Simulation summary

## rhombohedral LaFeO₃, external pressure of 5 GPa
mBEEF results
D(E) averaged from about 0.2 eV below to about 0.2 eV above EF: 0.266 states/eV per atom
spin polarisation near the Fermi level: -21.67 %
largest atomic spin magnetic moment: 4.017 Bohr magnetons
lab value: LaFeO3 (orthorhombic perovskite, Pnma) at ambient pressure: ordered moment 4.6 μB (for Fe)

## Cd2 S2 Se3 Te1 Zn4 (#5)
SevenNet-l3i5+D3(BJ) (machine-learned potential) results
lowest ω_opt(Γ) (< 0 if imaginary): 42.97 cm⁻¹